{"formula": "Sn3ZrS3Se5", "sg": "P3m1", "xc": "rev-vdW-DF2", "cell volume per atom [Å^3/atom]": 25}
{"formula": "Cl", "sg": "Cmce, orthorhombic", "case": "at 3 GPa", "xc": "r²SCAN+D3(BJ)", "cell volume per atom [Å^3/atom]": 22, "measured": "Cl (Cmce) at ambient pressure: volume 27.53 Å³/atom (22 K, diffraction)"}
{"formula": "chalcopyrite SnZnAs₂", "sg": "I-42d, tetragonal", "case": "+1.5% biaxial strain in the (001) plane", "xc": "N12", "cell volume per atom [Å^3/atom]": 25, "measured": "unstrained SnZnAs2 (I-42d): volume 25.04 Å³/atom (diffraction)"}
{"formula": "Sn₂InPd₃", "sg": "P-6m2, hexagonal", "xc": "PET-OMat-S (machine-learned potential)", "cell volume per atom [Å^3/atom]": 21}
{"formula": "Au₃KRb₂Sb₂", "sg": "R-3m, rhombohedral", "xc": "r²SCAN", "cell volume per atom [Å^3/atom]": 33}
{"formula": "CuSb₂PtO₆", "sg": "R3, rhombohedral", "xc": "MACE-MPA-0 (machine-learned potential)", "cell volume per atom [Å^3/atom]": 14}
{"formula": "Zn2Pb2GeO8", "sg": "C2/m", "xc": "GGA-PBEsol", "cell volume per atom [Å^3/atom]": 13}
{"formula": "AsOF", "sg": "Cc, monoclinic", "case": "+3% biaxial strain in the (100) plane", "xc": "rVV10", "cell volume per atom [Å^3/atom]": 17}
{"formula": "GeBi2S2Te2", "sg": "Pmm2", "case": "at 0.5 GPa", "xc": "PET-OMAD-S (machine-learned potential)", "cell volume per atom [Å^3/atom]": 28}
{"formula": "BaSiO3", "sg": "R-3m", "case": "+1.5% biaxial strain in the (0001) plane", "xc": "HSE06", "cell volume per atom [Å^3/atom]": 12}
{"formula": "InAgMgSe₂S", "sg": "P1, triclinic", "xc": "MACE-MPA-0 (machine-learned potential)", "cell volume per atom [Å^3/atom]": 27}
{"formula": "Bi₂Hg₃S₂Cl₈", "sg": "C2/m, monoclinic", "xc": "SevenNet-l3i5+D3(BJ) (machine-learned potential)", "cell volume per atom [Å^3/atom]": 27, "measured": "volume 26.40 Å³/atom (293 K, diffraction)"}
{"formula": "Sr2LaInTe4", "sg": "P2/m", "xc": "mBEEF", "cell volume per atom [Å^3/atom]": 38}
{"formula": "Hf4Mn", "sg": "Ibam", "xc": "GGA-PBEsol", "cell volume per atom [Å^3/atom]": 19}
{"formula": "K₄F₃Br", "sg": "Pmmm, orthorhombic", "xc": "vdW-DF-cx", "cell volume per atom [Å^3/atom]": 24}
{"formula": "Ti₂PdCu", "sg": "Pm, monoclinic", "xc": "MACE-MPA-0 (machine-learned potential)", "cell volume per atom [Å^3/atom]": 15}
{"formula": "WC₂", "sg": "R-3m, rhombohedral", "xc": "GGA-PBEsol", "cell volume per atom [Å^3/atom]": 8}
{"formula": "C₄N₅S₃", "sg": "P-1, triclinic", "xc": "r²SCAN+D3(BJ)", "cell volume per atom [Å^3/atom]": 14, "measured": "volume 14.26 Å³/atom (293 K, diffraction)"}
{"formula": "ZnV₈", "sg": "I4/mmm, tetragonal", "case": "+1% uniaxial strain along [100]", "xc": "GGA-PBEsol", "cell volume per atom [Å^3/atom]": 13}
{"formula": "C₄H₄N₈", "sg": "P2₁/c, monoclinic", "xc": "SevenNet-l3i5+D3(BJ) (machine-learned potential)", "remark": "doubtful: it relaxed to a cell whose proportions differ from the given one's by over 8%", "cell volume per atom [Å^3/atom]": 10, "measured": "volume 10.18 Å³/atom (100 K, diffraction)"}
{"formula": "AgMgBa", "sg": "P4/nmm, tetragonal", "xc": "WC", "cell volume per atom [Å^3/atom]": 30}
{"formula": "In₇NAs₆", "sg": "R3m, rhombohedral", "case": "+1.6% biaxial strain in the (0001) plane", "xc": "MACE-MPA-0 (machine-learned potential)", "cell volume per atom [Å^3/atom]": 28}
{"formula": "Cu₃Y₃CdMg₂", "sg": "Amm2, orthorhombic", "xc": "GGA-PBEsol", "cell volume per atom [Å^3/atom]": 20}
{"formula": "WSCl₄", "sg": "P-1, triclinic", "xc": "PET-OMat-S+D3(BJ) (machine-learned potential)", "cell volume per atom [Å^3/atom]": 25, "measured": "volume 26.27 Å³/atom (diffraction)"}
{"formula": "Cd5S3Te2", "sg": "Imm2", "case": "+0.75% biaxial strain in the (010) plane", "xc": "PET-OMat-S (machine-learned potential)", "cell volume per atom [Å^3/atom]": 30}
{"formula": "PdFeSb", "sg": "P4/nmm, tetragonal", "case": "spins parallel", "xc": "GGA-PBEsol", "cell volume per atom [Å^3/atom]": 16}
{"formula": "Bi₂Hg", "sg": "P-3m1, trigonal", "xc": "GGA-PBEsol", "cell volume per atom [Å^3/atom]": 31}
{"formula": "GaZn₃Au₄Ba₂", "sg": "P-4m2, tetragonal", "xc": "SevenNet-0 (machine-learned potential)", "cell volume per atom [Å^3/atom]": 24}
{"formula": "Au₄BaSb₂", "sg": "R-3m, rhombohedral", "xc": "r²SCAN", "cell volume per atom [Å^3/atom]": 25}
{"formula": "PtCoTi₆", "sg": "I4/mmm, tetragonal", "case": "+2% biaxial strain in the (001) plane", "xc": "GGA-PBEsol", "cell volume per atom [Å^3/atom]": 15}
{"formula": "Pt₆MoCr", "sg": "P-6m2, hexagonal", "xc": "HISS", "remark": "doubtful: the cells may be in different spin or electronic states, so their differences needn't come from the stated change", "cell volume per atom [Å^3/atom]": 15}
{"formula": "Pb₂HFBr₂", "sg": "P-4m2, tetragonal", "xc": "r²SCANh", "cell volume per atom [Å^3/atom]": 22}